DFT results

When Ta$_3$Co$_3$Ge$_2$Si [P$\bar{6}$, hexagonal] is calculated with SevenNet-0 (machine-learned potential), the shear modulus (Hill average) is 41.88 GPa, the Young's modulus (Hill average) is 116.8 GPa, the elastic constant C11 is 223.3 GPa, the elastic constant C12 is 153.2 GPa, the elastic constant C13 is 168.4 GPa and the elastic constant C33 is 234.8 GPa. When Pt3NiGeSi3 [Pm] is calculated with SevenNet-l3i5 (machine-learned potential), the shear modulus (Hill average) is 33.72 GPa, the Young's modulus (Hill average) is 93.92 GPa, the Poisson's ratio (Hill average) is 0.393, the longitudinal speed of sound in a polycrystal is 4.149 km/s, the transverse speed of sound in a polycrystal is 1.743 km/s and the elastic Debye temperature is 238.1 K. When YIn$_2$N$_3$ [P$\bar{3}$m1, trigonal] is calculated with DFT-PBE, the shear modulus (Hill average) is 84.39 GPa, the Young's modulus (Hill average) is 214.5 GPa, the elastic constant C11 is 298.5 GPa, the elastic constant C12 is 97.11 GPa and the elastic constant C13 is 80.48 GPa. When Zr$_2$InSi [P6$_3$/mmc, hexagonal] is calculated with MACE-MPA-0 (machine-learned potential), the shear modulus (Hill average) is 42.69 GPa, the Young's modulus (Hill average) is 111.5 GPa, the elastic constant C11 is 120.0 GPa, the elastic constant C12 is 70.42 GPa, the elastic constant C13 is 82.07 GPa and the elastic constant C33 is 175.7 GPa. When trigonal tellurium is calculated with PET-OMat-S (machine-learned potential), the shear modulus (Hill average) is 11.56 GPa, the Young's modulus (Hill average) is 29.94 GPa, the elastic constant C11 is 32.33 GPa, the elastic constant C12 is 15.32 GPa, the elastic constant C13 is 20.59 GPa and the elastic constant C33 is 49.28 GPa. Experimentally, it has a shear modulus of 16 GPa (trigonal), a Young's modulus of 41.2 GPa (291 K), a C11 of 34.4 GPa (trigonal, single crystal, 298 K), a C12 of 9 GPa (single crystal, 293 K, ultrasonic), a C13 of 24.9 GPa (trigonal, single crystal, 298 K) and a C33 of 70.8 GPa (trigonal, single crystal, 298 K). When Ca$_2$TiSnO$_6$ [Pmm2, orthorhombic] is calculated with MACE-MPA-0 (machine-learned potential), the shear modulus (Hill average) is 35.22 GPa, the Young's modulus (Hill average) is 94.75 GPa, the Poisson's ratio (Hill average) is 0.345, the longitudinal speed of sound in a polycrystal is 5.849 km/s, the transverse speed of sound in a polycrystal is 2.845 km/s and the elastic Debye temperature is 403.9 K. We ran DFT (LDA) on wurtzite ZnSe [P63mc] and found that its shear modulus (Hill average) is 24.90 GPa, its Young's modulus (Hill average) is 66.71 GPa, its elastic constant C11 is 104.4 GPa, its elastic constant C12 is 56.53 GPa and its elastic constant C13 is 44.26 GPa. As measured, ZnSe (F-43m) has a shear modulus of 28.9 GPa (polycrystal, ultrasonic pulse-echo overlap) and a Young's modulus of 70.3 GPa (polycrystal, CVD). We ran PET-OMAD-S (machine-learned potential) on InGa2N2Sb [P3m1] and found that its shear modulus (Hill average) is 19.25 GPa, its Young's modulus (Hill average) is 53.61 GPa, its elastic constant C11 is 189.3 GPa, its elastic constant C12 is 83.47 GPa, its elastic constant C13 is 20.92 GPa and its elastic constant C33 is 144.2 GPa. When BiNbBr$_8$ [C2/m, monoclinic] is calculated with PET-OMat-S+D3(BJ) (machine-learned potential), the shear modulus (Hill average) is 6.02 GPa, the Young's modulus (Hill average) is 15.47 GPa and the Poisson's ratio (Hill average) is 0.286. We ran SevenNet-l3i5 (machine-learned potential) on B$_3$P$_2$As [Cmc2$_1$, orthorhombic] and found that its shear modulus (Hill average) is 83.50 GPa, its Young's modulus (Hill average) is 210.8 GPa, its Poisson's ratio (Hill average) is 0.262, its Vickers hardness (empirical estimate) is 12.61 GPa, its longitudinal speed of sound in a polycrystal is 8.281 km/s and its transverse speed of sound in a polycrystal is 4.702 km/s. When ilmenite-type zinc metastannate [R$\bar{3}$, rhombohedral] is calculated with PET-OMat-S (machine-learned potential), the shear modulus (Hill average) is 35.08 GPa, the Young's modulus (Hill average) is 97.28 GPa, the elastic constant C11 is 266.3 GPa, the elastic constant C12 is 130.7 GPa, the elastic constant C13 is 83.20 GPa and the elastic constant C33 is 191.9 GPa. When Ti2ScBiO6 [R3] is calculated with SevenNet-0 (machine-learned potential) (remark: doubtful: it relaxed to a cell whose proportions differ from the given one's by over 8%), the shear modulus (Hill average) is 45.32 GPa, the Young's modulus (Hill average) is 122.6 GPa, the elastic constant C11 is 215.9 GPa, the elastic constant C12 is 125.4 GPa, the elastic constant C13 is 102.5 GPa and the elastic constant C33 is 168.4 GPa. We ran DFT (LDA) on rock-salt germanium monoselenide [Fm$\bar{3}$m, cubic] and found that its shear modulus (Hill average) is 49.22 GPa, its Young's modulus (Hill average) is 119.7 GPa, its elastic constant C11 is 195.8 GPa, its elastic constant C12 is 7.40 GPa, its elastic constant C44 is 30.87 GPa and its Poisson's ratio (Hill average) is 0.216. When YSc$_2$InN$_4$ [Pmm2, orthorhombic] is calculated with PET-OMat-S+D3(BJ) (machine-learned potential), the shear modulus (Hill average) is 119.1 GPa, the Young's modulus (Hill average) is 293.6 GPa, the Poisson's ratio (Hill average) is 0.232, the longitudinal speed of sound in a polycrystal is 7.641 km/s, the transverse speed of sound in a polycrystal is 4.513 km/s and the elastic Debye temperature is 643.0 K. We ran PET-OMat-S+D3(BJ) (machine-learned potential) on ScSbSe$_2$Te [R3m, rhombohedral] and found that its shear modulus (Hill average) is 25.40 GPa, its Young's modulus (Hill average) is 64.25 GPa, its elastic constant C11 is 81.64 GPa, its elastic constant C12 is 23.03 GPa, its elastic constant C13 is 30.14 GPa and its elastic constant C33 is 80.28 GPa. When Cd$_5$Zn$_5$S$_2$Se$_8$ [Cm, monoclinic] is calculated with PET-MAD-S 1.6 (machine-learned potential), the shear modulus (Hill average) is 21.29 GPa and the Young's modulus (Hill average) is 56.63 GPa. When antifluorite magnesium stannide [Fm$\bar{3}$m, cubic] is calculated with SevenNet-0 (machine-learned potential), the shear modulus (Hill average) is 15.05 GPa, the Young's modulus (Hill average) is 39.78 GPa, the elastic constant C11 is 53.38 GPa, the elastic constant C12 is 29.03 GPa, the elastic constant C44 is 17.35 GPa and the Poisson's ratio (Hill average) is 0.322. In the lab, it shows a shear modulus of 34.2 GPa (Voigt average from measured stiffnesses), a C11 of 82 GPa, a C12 of 20.8 GPa (sound velocities) and a C44 of 36.6 GPa. When Ba$_2$ScBiO$_6$ [P4/mmm, tetragonal] is calculated with MACE-MPA-0 (machine-learned potential), the shear modulus (Hill average) is 66.68 GPa and the Young's modulus (Hill average) is 165.5 GPa. We ran MACE-MPA-0 (machine-learned potential) on YScNi$_2$Ga$_{10}$ [Pmmm, orthorhombic] and found that its shear modulus (Hill average) is 48.58 GPa, its Young's modulus (Hill average) is 123.0 GPa, its Poisson's ratio (Hill average) is 0.266, its longitudinal speed of sound in a polycrystal is 4.817 km/s, its transverse speed of sound in a polycrystal is 2.718 km/s and its elastic Debye temperature is 349.4 K. When ScHfCo4 [F-43m] is calculated with SevenNet-0 (machine-learned potential), the shear modulus (Hill average) is 42.86 GPa, the Young's modulus (Hill average) is 117.6 GPa, the elastic constant C11 is 193.6 GPa, the elastic constant C12 is 133.4 GPa and the elastic constant C44 is 54.27 GPa. We ran PET-MAD-S 1.6+D3(BJ) (machine-learned potential) on In$_8$Te$_3$Se$_3$S$_2$ [Pm, monoclinic] and found that its shear modulus (Hill average) is 14.47 GPa and its Young's modulus (Hill average) is 36.95 GPa. When YOH [Fddd, orthorhombic] is calculated with DFT-PBE, the shear modulus (Hill average) is 48.03 GPa and the Young's modulus (Hill average) is 124.6 GPa. We ran PET-OMat-S+D3(BJ) (machine-learned potential) on cubic zirconium oxysulfide and found that its shear modulus (Hill average) is 52.49 GPa, its Young's modulus (Hill average) is 139.7 GPa, its elastic constant C11 is 203.6 GPa, its elastic constant C12 is 104.2 GPa, its elastic constant C44 is 54.45 GPa and its Poisson's ratio (Hill average) is 0.331. We ran SevenNet-0 (machine-learned potential) on BaHfO$_2$ [R3m, rhombohedral] and found that its shear modulus (Hill average) is 21.13 GPa, its Young's modulus (Hill average) is 58.20 GPa, its elastic constant C11 is 129.1 GPa, its elastic constant C12 is 98.49 GPa, its elastic constant C13 is 38.50 GPa and its elastic constant C33 is 117.2 GPa.